DFT results

At the PBEsol0 level, trigonal Ga3PSb2 [P3m1] (at p = 1.5 GPa) (remark: doubtful: the step to a band edge, which was taken from another method's bands, may not hold here) shows a calculated band gap Eg of 0.3 eV. According to PET-OMAD-S (machine-learned potential), hexagonal LuZn3PAs2 [P-6m2] (uniaxial [0001] strain of +0.5%) has a total energy per atom referenced to zero strain of 0.316 meV/atom and a σ (uniaxial, tension positive) of 0.804 GPa. At the DFT-LDA level, H2NiSO5 [C2/c] shows a net magnetic moment μ of 0.2 Bohr magnetons per atom. According to B3LYP, trigonal InAlN2 [P3m1] has a calculated Eg (direct) of 2.416 eV. Measurements on Al0.5In0.5N (alloy, wurtzite, P63mc) find an optical gap of 2.56 eV (film, sputtered on sapphire, degenerate n-type 10^20-10^21 cm-3, Burstein-Moss shifted). At the revTPSS level, monoclinic Al7GaN4P4 [Pm] shows a calculated band gap Eg of 0.0 eV. At the GGA-PBE level, cubic CoCu2 [Fm-3m] shows a net magnetic moment μ of 0.6 Bohr magnetons per atom. At the revTPSS level, monoclinic MgGeN2 [P21/c] (under biaxial strain of +2% in the (010) plane) shows a total energy per atom referenced to zero strain of 2.589 meV/atom and an average in-plane normal stress (+ tensile, − compressive) of 3.801 GPa. According to GGA-PBEsol, trigonal GaAl2 [P-3m1] (under biaxial strain of +2.4% in the (0001) plane, other dimensions fixed) has an average DOS within approximately ±0.2 eV of the Fermi level of 0.390 states/eV per atom, a mean Fermi velocity ⟨vF⟩ of 13.89 10⁵ m/s, a total energy per atom referenced to zero strain of 9.514 meV/atom and an average in-plane normal stress (+ tensile, − compressive) of 3.255 GPa. At the DFT-LDA level, trigonal NbMoCSi [P3m1] shows a calculated band gap Eg of 0.0 eV. According to LAK, hexagonal NiSb [P63/mmc] (wurtzite-type initial configuration) has an average DOS within approximately ±0.2 eV of the Fermi level of 0.707 states/eV per atom and a mean Fermi velocity ⟨vF⟩ of 5.677 10⁵ m/s. At the GGA-PBEsol level, delta-WN [P-6m2] (under biaxial strain of -1% in the (0001) plane) shows a cell volume per atom of 10 A^3/atom. In the lab, unstrained WN (P-6m2) shows a volume of 10.23 Å³/atom (diffraction). At the PET-OMat-S (machine-learned potential) level, rhombohedral PbCdTe2 [R-3m] (under biaxial strain of +1.5% in the (0001) plane) shows a cell volume per atom of 32 A^3/atom.